Task: estimate the PBEsol result for Na$_2$GeSe$_3$ [P2$_1$/c, monoclinic].
Answer: theoretical largest E$_g$ near the Fermi energy 1.643 eV and theoretical E$_{LUMO}$ − E$_{HOMO}$ 1.643 eV
Experiment gives it a band gap of 2.6 eV (absorption edge in optical transmission).

Q: What does LDA+U give for stibnite Sb$_2$S$_3$ [Pnma, orthorhombic]?
A: The theoretical largest E$_g$ near the Fermi energy is 1.175 eV and the theoretical E$_{LUMO}$ − E$_{HOMO}$ is 1.175 eV.
When it is measured, the band gap is 1.62 eV.

Q: What does r2SCAN give for substitutional nitrogen on the oxygen site (site 4 of 8) in Hf$_3$TiO$_8$ [Pm, monoclinic] (substitution level 1/32)?
A: The theoretical largest E$_g$ near the Fermi energy is 1.315 eV and the theoretical E$_{LUMO}$ − E$_{HOMO}$ is 1.315 eV.

Q: What does r2SCAN+rVV10 give for a neutral bromine-site vacancy (site 1 of 3) in PbGe$_2$Br$_6$ [R-3m, rhombohedral] (calculated in a cell of 36 atoms) (remark: doubtful: the cells may differ in a second way, such as a distortion that only some of them made, so their differences needn't come from the stated change)?
A: The theoretical largest E$_g$ near the Fermi energy is 0.700 eV.

Q: What does r2SCAN give for substitutional nitrogen on the oxygen site (site 1 of 4) in CoP$_2$O$_7$ [C2, monoclinic] (substitution level 1/21)?
A: The theoretical largest E$_g$ near the Fermi energy is 0.464 eV.

Task: estimate the r2SCAN result for a neutral titanium-site vacancy in TiPbO$_4$ [I4$_1$md, tetragonal] (calculated in a cell of 24 atoms).
Answer: theoretical largest E$_g$ near the Fermi energy 0.810 eV and theoretical E$_{LUMO}$ − E$_{HOMO}$ 0.082 eV

Task: estimate the HSE06 result for substitutional copper on the magnesium site in BaMg$_2$FeH$_8$ [P-3m1, trigonal] (substitution level 1/6).
Answer: theoretical largest E$_g$ near the Fermi energy 1.664 eV, theoretical E$_{LUMO}$ − E$_{HOMO}$ 1.231 eV, total spin moment m$_s$ of the cell 1 μB and maximum local spin moment 0.424 μB

Task: estimate the HSE06 result for a neutral oxygen-site vacancy (site 2 of 3) in BaPtAs$_2$O$_8$ [C2/m, monoclinic] (calculated in a cell of 36 atoms).
Answer: theoretical largest E$_g$ near the Fermi energy 3.304 eV and theoretical E$_{LUMO}$ − E$_{HOMO}$ 3.304 eV

Task: estimate the HSE06 result for substitutional selenium on the phosphorus site (site 1 of 2) in In$_4$P$_3$Sb [Pmm2, orthorhombic] (substitution level 1/12).
Answer: theoretical largest E$_g$ near the Fermi energy 0.385 eV and theoretical E$_{LUMO}$ − E$_{HOMO}$ 0.000 eV

Q: What does HSE06 give for substitutional sulfur on the oxygen site (2-fold site) in MgVO$_3$ [Cmcm, orthorhombic] (substitution level 1/24)?
A: The theoretical largest E$_g$ near the Fermi energy is 3.330 eV, the theoretical E$_{LUMO}$ − E$_{HOMO}$ is 3.330 eV, the total spin moment m$_s$ of the cell is 8 μB and the maximum local spin moment is 0.938 μB.

Q: What does r2SCANh give for Sr$_2$FeAsO$_6$ [I4/m, tetragonal] (remark: not the ground state)?
A: The theoretical largest E$_g$ near the Fermi energy is 2.459 eV, the theoretical E$_{LUMO}$ − E$_{HOMO}$ is 2.459 eV and the maximum local spin moment is 4.116 μB.

Q: What does HSE06 give for Bi$_2$Ge$_3$O$_9$ [P6$_3$/m, hexagonal]?
A: The theoretical largest E$_g$ near the Fermi energy is 4.528 eV and the theoretical E$_{LUMO}$ − E$_{HOMO}$ is 4.528 eV.

Task: estimate the r2SCAN+D3(BJ) result for the neutral chlorine self-interstitial in Rb$_2$PdF$_2$Cl$_2$ [Pmm2, orthorhombic] (calculated in a cell of 28 atoms).
Answer: theoretical largest E$_g$ near the Fermi energy 1.722 eV and theoretical E$_{LUMO}$ − E$_{HOMO}$ 0.000 eV

Task: estimate the HISS+SOC result for a neutral sulfur-on-selenium antisite (site 3 of 5) in Pb$_5$SnSSe$_5$ [P1, triclinic] (calculated in a cell of 36 atoms).
Answer: theoretical largest E$_g$ near the Fermi energy 0.432 eV and theoretical E$_{LUMO}$ − E$_{HOMO}$ 0.432 eV

Task: estimate the HSE06 result for substitutional zinc on the gallium site in AgGaSe$_2$ [P-4m2, tetragonal] (substitution level 1/8).
Answer: theoretical largest E$_g$ near the Fermi energy 0.957 eV and theoretical E$_{LUMO}$ − E$_{HOMO}$ 0.000 eV
In the lab, undoped AgGaSe2 (chalcopyrite, I-42d) shows a band gap of 1.82 eV.

Task: estimate the HSE06 result for Zn substituting for Mn in Cs2MnF5 [P4/mmm] (1 in 4) (remark: not the ground state).
Answer: theoretical largest E$_g$ near the Fermi energy 3.228 eV, theoretical E$_{LUMO}$ − E$_{HOMO}$ 3.228 eV, total spin moment m$_s$ of the cell 11 μB and maximum local spin moment 3.441 μB

Task: estimate the r2SCAN-L result for a neutral Sc vacancy (site 2 of 2) in Sc2GaAl2N5 [R3m] (40-atom cell) (remark: doubtful: the moment doesn't fit the electron count, so bands are partly filled on this k-mesh).
Answer: theoretical largest E$_g$ near the Fermi energy 1.387 eV and theoretical E$_{LUMO}$ − E$_{HOMO}$ 0.000 eV

Q: What does HSE06 give for substitutional antimony on the cadmium site in Ag$_2$CdSiSSe$_3$ [Cm, monoclinic] (substitution level 1/4) (remark: doubtful: a missing or small moment may come from starting with too little spin, or none)?
A: The theoretical largest E$_g$ near the Fermi energy is 0.940 eV, the total spin moment m$_s$ of the cell is 0.000 μB and the maximum local spin moment is 0.000 μB.

Q: What does HSE06 give for YS$_2$ [C2/m, monoclinic]?
A: The theoretical largest E$_g$ near the Fermi energy is 2.865 eV and the theoretical E$_{LUMO}$ − E$_{HOMO}$ is 2.865 eV.

Task: estimate the OFR2 result for substitutional silver on the zinc site in LiNbO3-type ZnTiO$_3$ (25% Ag substitution).
Answer: theoretical largest E$_g$ near the Fermi energy 2.116 eV and theoretical E$_{LUMO}$ − E$_{HOMO}$ 0.000 eV
Experiment gives undoped ZnTiO3 (R-3) a band gap of 3.06 eV.

Task: estimate the HISS result for Zr substituting for Sc in Mg2ScTaO6 [R3] (1 in 4) (remark: doubtful: the cell isn't fully relaxed).
Answer: theoretical largest E$_g$ near the Fermi energy 6.295 eV, theoretical E$_{LUMO}$ − E$_{HOMO}$ 0.263 eV, total spin moment m$_s$ of the cell 1 μB and maximum local spin moment 0.148 μB

Q: What does HSE06 give for substitutional indium on the gallium site in GaAl$_3$N$_4$ [P2$_1$, monoclinic] (substitution level 1/4)?
A: The theoretical largest E$_g$ near the Fermi energy is 4.659 eV and the theoretical E$_{LUMO}$ − E$_{HOMO}$ is 4.659 eV.
Experimentally, GaAl3N4 (alloy, P63mc) has a band gap of 5.2 eV (film, doped, 295 K, photoluminescence).

Task: estimate the HSE06 result for substitutional chlorine on the sulfur site (site 2 of 3) in Cd$_3$HgS$_3$Te [Pmm2, orthorhombic] (16.7% Cl substitution).
Answer: theoretical largest E$_g$ near the Fermi energy 0.551 eV and theoretical E$_{LUMO}$ − E$_{HOMO}$ 0.000 eV

Q: What does HSE06 give for substitutional silver on the selenium site (site 2 of 2) in beta-SeO$_2$ [Pmc2$_1$, orthorhombic] (substitution level 1/8)?
A: The theoretical largest E$_g$ near the Fermi energy is 2.357 eV, the theoretical E$_{LUMO}$ − E$_{HOMO}$ is 1.379 eV, the total spin moment m$_s$ of the cell is 1 μB and the maximum local spin moment is 0.540 μB.

Task: estimate the revPBE0 result for substitutional gallium on the tin site in Sn$_2$Nb$_2$O$_7$ [C2/m, monoclinic] (25% Ga substitution).
Answer: theoretical largest E$_g$ near the Fermi energy 2.187 eV, theoretical E$_{LUMO}$ − E$_{HOMO}$ 2.187 eV and total spin moment m$_s$ of the cell 1 μB
Experiment gives undoped Sn2Nb2O7 (pyrochlore, Fd-3m) a band gap of 2.4 eV.

Q: What does PBEsol give for a neutral cadmium-on-tellurium antisite (site 2 of 5) in Mg$_2$Cd$_4$SeTe$_5$ [P3m1, trigonal] (calculated in a cell of 48 atoms)?
A: The theoretical largest E$_g$ near the Fermi energy is 0.576 eV.

Task: estimate the mBEEF result for a neutral Te vacancy (next to 4 Mg) in Mg3Zn3S4Te2 [P3m1] (36-atom cell).
Answer: theoretical largest E$_g$ near the Fermi energy 0.821 eV and theoretical E$_{LUMO}$ − E$_{HOMO}$ 0.821 eV

Task: estimate the DD-r2SCANH result for Pd substituting for Si in beta-Sr2SiO4 [P21/c] (1 in 4).
Answer: theoretical largest E$_g$ near the Fermi energy 3.998 eV and theoretical E$_{LUMO}$ − E$_{HOMO}$ 3.998 eV

Q: What does HSE06 give for the neutral cesium self-interstitial in CsMg$_2$Zn$_2$As$_3$ [P-4m2, tetragonal] (calculated in a cell of 32 atoms)?
A: The theoretical largest E$_g$ near the Fermi energy is 1.001 eV and the theoretical E$_{LUMO}$ − E$_{HOMO}$ is 0.000 eV.

Task: estimate the PBEsol result for P substituting for O (site 3 of 3) in Na2TeO3 [P21/c] (1 in 24).
Answer: theoretical largest E$_g$ near the Fermi energy 2.069 eV and theoretical E$_{LUMO}$ − E$_{HOMO}$ 0.414 eV

Task: estimate the HSE06 result for KFeSSe [P2, monoclinic].
Answer: theoretical largest E$_g$ near the Fermi energy 2.171 eV, theoretical E$_{LUMO}$ − E$_{HOMO}$ 2.171 eV and maximum local spin moment 3.645 μB

Task: estimate the PBEsol+D3 result for substitutional tellurium on the oxygen site in B4 ZnO (substitution level 1/24).
Answer: theoretical largest E$_g$ near the Fermi energy 0.419 eV and theoretical E$_{LUMO}$ − E$_{HOMO}$ 0.419 eV
Experiment gives undoped ZnO (wurtzite, P63mc) a band gap of 3.38 eV.